ZnCdMg2O4 (No. 8), under biaxial strain of -0.5% in the (001) plane by DFT-r2SCAN -> average volume per atom 13 Å3/atom
AlGa4BSb6 (No. 156) by PET-MAD-S 1.6 (machine-learned potential) -> elastic tensor component C44 30.66 GPa, Poisson's ratio (Voigt–Reuss–Hill average) 0.242, empirical Vickers hardness estimate 5.100 GPa, longitudinal sound velocity v_l (polycrystalline) 4.308 km s⁻¹, shear sound speed (polycrystalline) 2.514 km s⁻¹, elastic Debye temperature θ_D 276.3 K
W2O2I5Br3 (No. 1) by DFT-HSE06 -> computed band gap 0.6 eV
Cd4MgTe5 (No. 160), uniaxial strain ∥ [1-100]: +0.75% by SG4 -> computed E_g^dir 0.906 eV
AlKSi (No. 187), at the lattice parameters of KGaSi by r2SCAN+D4 -> computed E_g^dir 0.884 eV
Ca2SiGeO6 (No. 225) by DFT-r2SCAN -> softest optical mode frequency at q = 0 (negative if unstable) -174.4 1/cm, average high-frequency dielectric constant 3.709, zero-frequency electronic refractive index (directional average) 1.926, optical birefringence (extraordinary minus ordinary) 0.000
SnMgZr4 (No. 97) by DFT (LDA) -> electronic DOS in a window of about ±0.2 eV centered on the Fermi energy 1.071 states/eV per atom
AlLiCs2Cl6 (No. 164) by DFT-HSE06 -> computed E_g^dir 6.174 eV
Cs2Au2Zn2TeSe3 (Cm) by DFT-PBEsol -> electron effective mass m* 0.27 m0
Ir2CdAl (P4/mmm) by BLYP -> ΔH_f -0.4 eV per atom
Ga2AgCa3 (No. 123) by GAM -> electronic DOS in a window of about ±0.2 eV centered on the Fermi energy 0.533 states/eV per atom
quartz (SiO2) (No. 154), pressure: 4.5 GPa by PET-OMAD-S (machine-learned potential) -> bulk modulus K 54 GPa [experiment: SiO2 (quartz, P3121) at ambient pressure: bulk modulus 37 GPa (adiabatic)]
VIr2Rh (P4/mmm), +2% biaxial strain in the (110) plane, other dimensions held by PET-OMAD-S (machine-learned potential) -> softest optical mode frequency at q = 0 (negative if unstable) 82.17 1/cm
NaAsSe3 (No. 12) by HISS+SOC -> computed band gap 2.0 eV
Ba2LuPO6 (Fm-3m), +1.6% biaxial strain in the (001) plane by optPBE-vdW -> softest optical mode frequency at q = 0 (negative if unstable) 128.4 1/cm
Al3GaSb3As (No. 25), under biaxial strain of +0.75% in the (100) plane by DFT-PBEsol -> softest optical mode frequency at q = 0 (negative if unstable) 57.59 1/cm
CaSrF2 (No. 166) by DFT (LDA) -> ΔH_f -3.2 eV per atom
CoTiGe (No. 189), uniaxial strain ∥ [11-20]: -2.4% by DFT-PBEsol -> net magnetic moment μ 0.0 μ_B/atom
TiSiO4 (No. 13) by DFT (LDA) -> directionally averaged hole effective mass (harmonic mean) 1.653 m0
GaInAs2 (No. 8), under biaxial strain of +1.5% in the (001) plane by DFT-HSE06 -> computed band gap 0.6 eV [experiment: unstrained Ga0.5In0.5As (alloy, F-43m): band gap 0.81 eV]
Cd2PbRb2Se4 (No. 12), +3% strain along [010], no Poisson relaxation by DFT-r2SCAN -> computed E_g^dir 2.224 eV
Li3NaCl4 (No. 44) by DFT-PBEsol -> ΔH_f -1.8 eV per atom
MgLiNaCl4 (No. 10) by DFT-PBEsol -> bulk modulus K 22 GPa
Nb4Ta3 (No. 139) by AM05 -> electronic DOS in a window of about ±0.2 eV centered on the Fermi energy 1.503 states/eV per atom
NaGeSb (P63mc) by DFT-r2SCAN (remark: without LO-TO splitting) -> top zone-centre optical mode 226 1/cm
Fe3SnGe2 (No. 191), uniaxial strain ∥ [11-20]: -1.5% by HISS -> net magnetic moment μ 1.3 μ_B/atom
B2NP (No. 160), under biaxial strain of +0.75% in the (0001) plane by GFN1-xTB (tight binding) -> average volume per atom 9 Å3/atom
SnSiP2 (I-42d) by PET-OMAD-S (machine-learned potential) (remark: without LO-TO splitting) -> top zone-centre optical mode 478 1/cm
Ni2TaSi2 (No. 139) by HSEsol -> average volume per atom 12 Å3/atom
GaPdPtMg (No. 47) by HSE12s+SOC -> electronic DOS in a window of about ±0.2 eV centered on the Fermi energy 0.339 states/eV per atom, Fermi velocity averaged over the Fermi surface 7.617 10⁵ m/s
MgCu3In2 (P-3m1) by rMS-RPBEl (remark: doubtful: it includes the strain energy of another functional's geometry) -> ΔH_f 0.0 eV per atom
o-HfO2 (No. 29), uniaxial strain ∥ [001]: -4.5% by evGW0@r2SCAN -> computed E_g^dir 6.348 eV [experiment: unstrained HfO2 (monoclinic, P21/c): smallest direct gap 5.61 eV (powder, 300 K, diffuse reflectance)]